DFT-r2SCAN predicts that RuIr2Ge [Fm-3m] (remark: doubtful) has a volume of 14.6 A^3/atom. DFT-r2SCAN predicts that Sc2FeZn4Ge2 [I4/mmm] (no spin) has a volume of 16.6 A^3/atom. DFT-PBEsol predicts that NaBaHgBi [F4̄3m] has a volume of 32.4 A^3/atom. SevenNet-l3i5 (machine-learned potential) gives Mg₃GaSn₄ [Pmmm] ((001)-plane biaxial strain: +0.5%) a volume of 24.3 A^3/atom. r2SCAN+D3(BJ) gives C₆H₅FN₂ [P1̄] a volume of 10.0 A^3/atom. DFT-HSE06 predicts that AgZnAsO₄ [I4̄] has a volume of 15.2 A^3/atom. DFT-HSE06 gives Co₂Ru₄Ni₆Cu₃ [C2/m] (remark: doubtful: the run may have ended in a false, metastable or unconverged electronic or spin state) a volume of 12.3 A^3/atom. DFT-r2SCAN predicts that wolframite-type ZnWO₄ (at 20 GPa) has a volume of 10.0 A^3/atom. As measured, ZnWO4 (P2/c) at ambient pressure has a volume of 11.07 Å³/atom (293 K, diffraction). PET-OMat-S (machine-learned potential) predicts that Li₁₀Zn₄O₉ [P4₂/nmc] ((001)-plane biaxial strain: +1.5%) has a volume of 10.0 A^3/atom. PET-OMAD-S (machine-learned potential) gives PtSbSe [P3m1] a volume of 21.6 A^3/atom. vdW-DF-cx gives Ba₂BiTaO₆ [R3̄] a volume of 15.6 A^3/atom. DFT-r2SCAN predicts that HfFeGa₂ [Cmcm] has a volume of 15.5 A^3/atom. In the lab, HfFeGa2 (Pnma) shows a volume of 15.50 Å³/atom (diffraction). SevenNet-0 (machine-learned potential) gives Sr₂SnO₄ [P2₁/c] (+1.6% uniaxial strain parallel to [010]) a volume of 17.2 A^3/atom. SevenNet-l3i5 (machine-learned potential) gives BSb [P4₂/mnm] a volume of 18.8 A^3/atom. r2SCAN+rVV10 gives SbF3 [Ama2] (remark: doubtful: it relaxed to a cell whose proportions differ from the given one's by over 8%) a volume of 15.0 A^3/atom. In the lab, SbF3 (Ama2) shows a volume of 16.76 Å³/atom (diffraction). SevenNet-0 (machine-learned potential) predicts that Ba₃SnO₄ [Pmm2] (remark: doubtful: it relaxed to a cell whose proportions differ from the given one's by over 8%) has a volume of 20.5 A^3/atom. DFT-r2SCAN gives VRh [Pmma] a volume of 13.4 A^3/atom. When VRh (P4/mmm) is measured, the volume is 13.58 Å³/atom (diffraction). CHGNet 0.3.0+D3(BJ) (machine-learned potential) gives chalcopyrite CuInS₂ (at 4.5 GPa) a volume of 19.8 A^3/atom. In the lab, CuInS2 (I-42d) at ambient pressure shows a volume of 21.04 Å³/atom (diffraction). DFT-PBEsol predicts that TiFeO₃ [R3̄c] (remark: not the ground state) has a volume of 10.3 A^3/atom. As measured, TiFeO3 (R-3) has a volume of 10.53 Å³/atom (diffraction). PET-MAD-S 1.6 (machine-learned potential) gives SrCaTi₄O₁₀ [P1] ((100)-plane biaxial strain: -3%) a volume of 12.5 A^3/atom. r2SCAN+rVV10 predicts that Zr₃MoSe₂Te₆ [P2/m] has a volume of 28.3 A^3/atom. DFT-PBEsol gives VB4 [Immm] a volume of 7.7 A^3/atom. PET-OMat-S (machine-learned potential) gives Al4N3P [Cm] a volume of 12.8 A^3/atom. SevenNet-0 (machine-learned potential) predicts that Ba2CuO2F [R-3m] has a volume of 22.5 A^3/atom.